We ran PBEsol on hexagonal ScTiNi (P-62m) and found that its heat of formation is -0.3 eV atom⁻¹.

When LiScTaCoCu2Al3 (Pm) (-0.8% biaxial strain in the (001) plane) is calculated with HSE06, the V/N is 15 A^3/atom.

When rhombohedral Cs2Pb2AsP (R3m) is calculated with SevenNet-l3i5 (machine-learned potential), the V/N is 39 A^3/atom.

We ran PBEsol+SOC on tetragonal HfAg8 (I4/mmm) and found that its calculated energy band gap is 0.0 eV.

We ran r2SCAN on hexagonal La6InGe2 (P-62m) and found that its V/N is 31 A^3/atom.

When rhombohedral MnPtTe (R3m) (-1% axial strain in the [1-100] direction) is calculated with r2SCAN, the density of states within about 0.4 eV of the Fermi energy is 0.174 states/eV per atom and the largest single-site spin moment (m_max) is 4.291 μ_B.

When monoclinic C8H8Br4 (P2_1/c) (P = 0.5 GPa) is calculated with r2SCAN+D3(BJ), the distance from C to its farthest first-shell neighbor is 1.498 Å and the ΔV/V0 is -3.702 %.

We ran PBEsol on rhombohedral PbTl2MoWO8 (R3m) (remark: doubtful) and found that its me* is 2.26 m₀.

When orthorhombic TaW3 (Immm) is calculated with LAK, the density of states within about 0.2 eV of the Fermi energy is 0.340 states/eV per atom and the Fermi-surface average of vF is 7.699 10⁵ m/s.

We ran r2SCAN+D3(BJ) on C30H10F6N2O4S2 (P21/c) (at 2 GPa) and found that its distance from H to its farthest first-shell neighbor is 1.081 Å and its ΔV/V0 is -9.824 %.

When monoclinic PbBi2Te2Se2 (P2/m) (+3% axial strain in the [100] direction) is calculated with LDA, the calculated lowest direct bandgap is 0.303 eV.

When C14H24N2NiO15P4 (C2/c) is calculated with rVV10, the V/N is 9 A^3/atom. In the lab, it shows a volume of 9.56 Å³/atom (293 K, diffraction).

When orthorhombic HfCuPb (Pnma) (ε_biax = +2% in the (100) plane) is calculated with MS-B86bl, the calculated energy band gap is 0.0 eV.

We ran r2SCAN on RhAu8 (I4/mmm) and found that its V/N is 17 A^3/atom.

We ran HSE06 on monoclinic FeCoPd4 (P2_1/m) (remark: doubtful: it includes the strain energy of another functional's geometry) and found that its heat of formation is -0.3 eV atom⁻¹.

We ran HSE06+D3 on cubic krypton (Fm-3m) (ε_biax = +2% in the (111) plane) and found that its calculated energy band gap is 8.6 eV. Experiment gives unstrained Kr (solid, Fm-3m) a band gap of 11.7 eV (20 K, optical absorption).